YCu4Be [P-6m2] was studied in phonons alone in r2SCAN, at 300 K, where its mean free path of electrons at 300 K in r2SCAN equals 5.7 nm.
Within r²SCAN, Cd5OSe4 [I-4m2] is found to have an energy of formation of -0.80 eV per atom.
When KNa2 (P63/mmc) is measured, the volume is 49.76 Å³/atom (diffraction). C14 Laves phase KNa2 was studied in r²SCAN, where its volume equals 49.4 Å³ per atom.
AgCdAlTe3 [Cm] was studied in r2SCAN+rVV10, where its lattice thermal conductivity along a at 300 K by the Boltzmann equation in r2SCAN equals 1.63 W/(m K), its lattice thermal conductivity along b at 300 K by the Boltzmann equation in r2SCAN equals 2.04 W/(m K), its lattice thermal conductivity along c at 300 K by the Boltzmann equation in r2SCAN equals 1.60 W/(m K), its free path beyond which half of the heat is carried at 300 K by the Boltzmann equation in r2SCAN equals 52.6 nm, its mean lattice thermal conductivity with one isotope of each element at 300 K by the Boltzmann equation in r2SCAN equals 1.75 W/(m K) and its share of the heat-carrying phonons' scattering that is by four-phonon collisions at 300 K by the Boltzmann equation in r2SCAN equals 29.4 %.
Within Eliashberg theory (on r2SCAN's linear response, with PBEsol's spin-orbit correction), PtRhTe3 [R-3m] is found to have a product of λ and the phonons' mean square energy in r2SCAN, with any correction for spin-orbit coupling of 109 meV² and a logarithmic mean energy of the phonons that couple in r2SCAN, with any correction for spin-orbit coupling of 8.6 meV.
Bi3Mo2SbO12 [P1] was studied in r²SCAN, where its bulk modulus equals 46 GPa.
NaYSe2 [R-3m] (temperature: 300, mass of: Y, mass: 150.4) was studied in Boltzmann equation in r2SCAN, with Y's mass set to 150.4, where its mean lattice thermal conductivity at 300 K by the Boltzmann equation in r2SCAN, with one element's mass changed equals 3.57 W/(m K), its lattice thermal conductivity in its best direction at 300 K by the Boltzmann equation in r2SCAN, with one element's mass changed equals 4.65 W/(m K), its lattice thermal conductivity in its worst direction at 300 K by the Boltzmann equation in r2SCAN, with one element's mass changed equals 1.41 W/(m K), its ratio of the best direction's lattice thermal conductivity to the worst's at 300 K by the Boltzmann equation in r2SCAN, with one element's mass changed equals 3.30, its mean lattice thermal conductivity with one isotope of each element at 300 K by the Boltzmann equation in r2SCAN, with one element's mass changed equals 3.61 W/(m K) and its mean width of the phonons, as a share of their frequency, at 300 K by the Boltzmann equation in r2SCAN, with one element's mass changed equals 1.80 %.
Within r²SCAN, the (40-1) face of Ga2Ti7O6 [C2/m] is found to have a surface energy of 1.30 J/m².